Benchmark for C12H24MnN6O2S4 (P21/c)

Volume: lab: 10.80 Å³/atom (200 K, diffraction) | calculated: rVV10 10.4 Å³/atom; r²SCAN+rVV10 10.29 Å³/atom; r²SCAN+D3(BJ) 10.34 Å³/atom; MACE-MPA-0+D3(BJ) (machine-learned potential) 11.7 Å³/atom